DFT results

## AgCu7O4 [R-3m], -3% uniaxial strain along [1-100]
PET-OMat-S+D3(BJ) (machine-learned potential) results
strain energy: -1.372 meV atom⁻¹
uniaxial stress (+ tensile, − compressive): -0.531 GPa

## galena (PbS)
HSE06 hybrid DFT results
computed direct band gap: 0.976 eV
lab value: smallest direct gap = 0.41 eV (rocksalt, 300 K, direct)

## BaCaZr2O6 (barium calcium zirconium oxide) [P4/mmm]
DFT-LDA results
average volume per atom: 13.7 A^3/atom

## Sr2Au2SiGe [Pmm2]
DFT (PBEsol) results
average volume per atom: 24.2 A^3/atom

## Mn-Sn compound MnSn [P213], on the lattice of MnGe
DFT (PBEsol) results
net magnetic moment μ: 0.84 μB/atom

## Ru3Sb [Pm-3m]
SevenNet-l3i5 (machine-learned potential) results
longitudinal sound velocity vl (polycrystalline): 5.192 km/s
transverse sound velocity vt of the polycrystalline aggregate: 1.952 km/s
θD from elastic constants: 266.1 K

## HfWC2 (hafnium tungsten carbide) [Pmm2]
revTPSS results
formation energy: -0.17 eV atom⁻¹

## rock-salt GeS
r2SCAN+SOC results
average volume per atom: 19.6 A^3/atom
lab value: GeS (Pnma): volume = 20.48 Å³/atom (diffraction)